First-principles data

WMoSSe₃ (Pm), under uniaxial strain of -1.6% in the [010] direction | mBJ (remark: doubtful) | electron effective mass: 0.66 m_e
manganese nitride Mn₃N₂ (I4/mmm), under uniaxial strain of +1.5% in the [001] direction | r2SCAN (remark: not the ground state) | magnetic moment: 1.8 μB/atom
B20 CoSi (P213), -3% biaxial strain in the (110) plane | N12 | volume: 10 Å³/atom
hafnium zirconium chromium nitride Hf₂Zr₂CrN₅ (Immm), FM ordering | HSE06 (remark: doubtful: it includes the strain energy of another functional's geometry) | formation energy: -1.5 eV/atom
IrNiZn6 (Pmm2) | MACE-MPA-0 (machine-learned potential) | volume: 14 Å³/atom
titanium molybdenum sulfide TiMo₂S₆ (Cm), ε_biax = +2% in the (100) plane | rev-vdW-DF2 | computed band gap: 0.0 eV
intermetallic LaFe₄Al₈ (I4/mmm), FM ordering | PBEsol | magnetic moment: 0.4 μB/atom
Sr3V2O8 (R-3m), -1.5% biaxial strain in the (0001) plane | HSE06 | lattice constant a: 5.558 Å | lattice constant c: 20.26 Å | density: 4.529 g/cm³ | mean distance to the nearest neighbour: 1.878 Å | shortest distance from Sr to its first shell of neighbours: 2.430 Å | longest distance from Sr to its first shell of neighbours: 2.842 Å [observed: unstrained Sr3V2O8 (R-3m): a = 5.621, c = 20.1 Å (diffraction)]
intermetallic V₆RhGa (Pm3̄) | PET-OMAD-S (machine-learned potential) (remark: without LO-TO splitting) | highest zone-center phonon: 268 cm-1
zirconium iron silicide ZrFeSi (P4/nmm) | HISS | computed band gap: 0.0 eV
InSeO₃H (P1̄) | r2SCAN | volume: 13 Å³/atom
calcium molybdenum oxide CaMoO₃ (I4/mcm) | PBEsol | density: 5.215 g/cm³ | mean distance to the nearest neighbour: 2.073 Å | lattice constant a: 5.453 Å | lattice constant c: 7.882 Å | mean distance from the Ca site to its 12 nearest neighbours: 2.759 Å [observed: CaMoO3 (perovskite type, Pnma): density 5.171 g/cm³ (X-ray cell volume)]
ZrTi₆C₂N₅ (Cm), under uniaxial strain of -2% in the [010] direction | SOGGA | density of states within about 0.4 eV of the Fermi level: 0.336 states/eV per atom
C18H10Cl2O2Se2 (P-1) | HSE06+D3 | computed band gap: 1.9 eV
SrSiV₂O₈ (P3̄m1) | HSE06 (remark: doubtful: the cell's symmetry or starting geometry may have kept it from a lower structure) | computed smallest direct gap: 4.489 eV
AgIn3Sb2Se2 (P-4m2) | PBEsol | volume: 31 Å³/atom
Y₂O₂Te (I4/mmm) | DD-PBE0 | computed smallest direct gap: 3.200 eV
CoAl4Ni2Cu (P4mm) | HSE06 | magnetic moment: 0.1 μB/atom
intermetallic Au₃AgIn₃Sn₂ (C222₁) | BLYP | density of states within about 0.4 eV of the Fermi level: 0.376 states/eV per atom
intermetallic Ag₂CuAl₂ (I4mm) | HSE06 | volume: 16 Å³/atom
Rb2Pb3Te5 (C2/m) | HSE06 | computed smallest direct gap: 0.319 eV
FeRh2Al3 (P4/mmm), +5.4% shear strain between [100] and [001] | HSE06 | density of states within about 0.2 eV of the Fermi level: 0.153 states/eV per atom
intermetallic Fe₂Co (P3̄m1), ε_biax = +1.2% in the (0001) plane | WC | magnetic moment: 2.3 μB/atom
intermetallic Fe₃Pb (P4mm) | MACE-MPA-0 (machine-learned potential) (remark: not the ground state; doubtful) | volume: 15 Å³/atom